crystal  space group  method  remark  result  experimental value
NbCo₄Ga₃  R3̄m  DFT (r2SCAN)  -  NN Co–Ga separation 2.49 angstrom; NN Nb–Co separation 2.52 angstrom  -
YScZr₂N₄  Imma  DFT (r2SCAN)  -  DOS at the Fermi level 0.24 per eV per atom  -
ZrFeCo4  F-43m  DFT (r2SCAN)  -  Zr magnetic moment -0.41 Bohr magnetons; Fe magnetic moment 3.13 Bohr magnetons; Co magnetic moment 1.71 Bohr magnetons  -
BaGeSi₃O₉  P6̄c2  DFT (r2SCAN)  -  energy separation between the two highest valence bands 0.12 eV  -
BaCaNi  P2₁/m  r2SCAN+rVV10  -  Bader partial charge averaged over Ba sites 0.74 e; Bader partial charge averaged over Ca sites 0.77 e; Bader partial charge averaged over Ni sites -1.50 e  -
C₂₀H₁₃ClN₂O₃S  P1̄  r2SCAN+rVV10  -  2p orbital population per N atom (occupied states) 2.6; VBM-referenced center of mass of the occupied N 2p partial DOS -6.34 eV; 3p orbital population per S atom (occupied states) 3.9; VBM-referenced center of mass of the occupied S 3p partial DOS -2.51 eV; 3p orbital population per Cl atom (occupied states) 5.1; VBM-referenced center of mass of the occupied Cl 3p partial DOS -3.08 eV  -
Bi₂S₆O₂₁  P1̄  r2SCAN shifted to the HSE06 gap + SOC  -  static refractive index n(0) 1.78; high-frequency dielectric constant ε∞ 3.16; index of refraction n for 589 nm light 1.81; birefringence in the long-wavelength limit 0.034; optical anisotropy Δn (589 nm) 0.037; Abbe coefficient 38  -
Sc₄NIBr₄  C2/m  r2SCAN+rVV10  -  real part of the dielectric function at 633 nm 4.4; imaginary permittivity ε″ at 633 nm 7.9  -
MgIr₄Sn₆  I4̄2m  DFT (r2SCAN)  -  5d orbital population per Ir atom (occupied states) 8.2; Ir 5d-band center vs. EF (occupied states) -3.31 eV; 5s orbital population per Sn atom (occupied states) 1.4; Sn 5s-band center vs. EF (occupied states) -8.17 eV; 5p orbital population per Sn atom (occupied states) 2.6; Sn 5p-band center vs. EF (occupied states) -3.99 eV  -
Sc4Co2In5  P2/m  DFT (r2SCAN)  -  Sc 3d PDOS at EF (states/eV/Sc atom) 0.50; Co 3d PDOS at EF (states/eV/Co atom) 0.24; In 5s PDOS at EF (states/eV/In atom) 0.031; In 5p PDOS at EF (states/eV/In atom) 0.31  -
La₂Pt₄Sn₃Bi  P4̄m2  DFT (r2SCAN)  -  real part of the dielectric function at 633 nm -3.6; imaginary permittivity ε″ at 633 nm 13  -
NaMgCo₂F₈  Cmmm  hybrid DFT (HSE06)  -  theoretical minimum vertical gap between the valence and conduction bands 0.61 eV  -
BaCuAuP  P4/nmm  DFT (r2SCAN)  -  ⟨V_Bader⟩(Ba) 25.9 Å³; ⟨V_Bader⟩(Cu) 12.6 Å³; ⟨V_Bader⟩(Au) 26.9 Å³; ⟨V_Bader⟩(P) 24.1 Å³  -
ordered Rb₀.₇₅K₀.₂₅O₂  I4̄2m  DFT (r2SCAN)  -  ⟨V_Bader⟩(Rb) 27.6 Å³; ⟨V_Bader⟩(K) 21.1 Å³; ⟨V_Bader⟩(O) 17.8 Å³  -
C20H20N4O18Tb2  P-1  r2SCAN+rVV10  -  NN H–O separation 0.97 angstrom; NN N–H separation 1.03 angstrom; NN H–C separation 1.08 angstrom; NN C–O separation 1.25 angstrom; NN N–C separation 1.32 angstrom; distance between nearest carbon atoms 1.38 angstrom  -
AgTa2Te4  Pm  r2SCAN+rVV10  -  CIELAB lightness L* 66; color coordinate a* 4; b* -2; C*ab 5  -
Hf2Ni2Ir4B  I4/mmm  DFT (r2SCAN)  -  ratio of absorption cross-section to particle volume for a small sphere suspended in water at wavelengths of 400 to 700 nm 8.5 μm²/μm³; ratio of absorption cross-section to particle volume for a small sphere suspended in water at wavelengths of 700 to 1350 nm 3.8 μm²/μm³  -
Nb2Pt3S8  Pbam  DFT (r2SCAN)  -  C44 14.7 GPa; C55 20.1 GPa; C66 37.1 GPa  -
Ti₂IrAu₂  Cmmm  DFT (r2SCAN)  -  volume dependence of the magnetic moment, ∂ln m/∂ln V 1.12; K 163 GPa  -
Y₃ScMg₄  P4/mmm  DFT (r2SCAN)  -  DOS at the Fermi level 0.90 per eV per atom  -
Ti2AlSi2  P4/mbm  DFT (r2SCAN)  -  reflectance at a wavelength of 450 nm 51 %; reflectance at a wavelength of 550 nm 55 %; reflectance at a wavelength of 633 nm 52 %; reflectance at a wavelength of 650 nm 52 %  -
VPd₂Pt₃  P2₁/m  DFT (r2SCAN)  -  volume dependence of the magnetic moment, ∂ln m/∂ln V 3.18; K 227 GPa  -
KCuTiTeSeS  P2₁/m  DFT (r2SCAN)  -  atomic volume 23.6 A^3/atom  -
orthorhombic HoNiO₃  -  hybrid DFT (HSE06)  4f moments left out  magnitude of the largest Ni magnetic moment within atomic spheres 1.09 Bohr magnetons  HoNiO3 (monoclinic P21/n, P21/c): ordered moment = 0.6 μB (for Ni, smaller-moment Ni site, charge-ordered)
MgCdTe2  Cm  r2SCAN+rVV10  -  C11 65.0 GPa; C12 26.4 GPa; C13 30.1 GPa; C22 62.4 GPa; C23 33.3 GPa; C33 57.2 GPa  -
C₁₇H₁₀ClN₃O₂  P1̄  r2SCAN+rVV10  -  2p orbital population per C atom (occupied states) 2.7; VBM-referenced center of mass of the occupied C 2p partial DOS -5.11 eV; 1s orbital population per H atom (occupied states) 0.7; VBM-referenced center of mass of the occupied H 1s partial DOS -6.09 eV; 2p orbital population per O atom (occupied states) 4.3; VBM-referenced center of mass of the occupied O 2p partial DOS -4.55 eV  -
Ba2Zn3Al4Sn  P-4m2  DFT (r2SCAN)  -  average imaginary part of the interband relative permittivity (800–2500 nm) 27  -
Na₄AlSbO₆  C2  hybrid DFT (HSE06)  -  theoretical electronic band gap 5.08 eV  -
C₅H₆ClN₃  P2₁/c  r2SCAN+rVV10  -  3p orbital population per Cl atom (occupied states) 5.1; VBM-referenced center of mass of the occupied Cl 3p partial DOS -3.77 eV  -
C₁₀H₁₀O₄  P1̄  r2SCAN+rVV10  -  atomic volume 8.5 A^3/atom  volume = 9.78 Å³/atom (293 K, diffraction)
Ca4Ni2RhC5  C2/m  DFT (r2SCAN)  -  distance between nearest carbon atoms 1.29 angstrom; NN Ni–C separation 1.79 angstrom; NN Rh–C separation 1.96 angstrom; NN Ca–C separation 2.52 angstrom  -
RbNaTeBr6  P312  r2SCAN shifted to the HSE06 gap + SOC  -  absorption threshold for vertical transitions at α = 1 μm⁻¹ 2.93 eV; theoretical offset of the absorption onset above the band gap 0.02 eV; absorption threshold for vertical transitions at α = 10 μm⁻¹ 3.02 eV; direct absorption coefficient at 589 nm 0.00 per μm; ideal solar cell efficiency η (thickness L = 0.5 μm, direct absorption) 5.4 %  -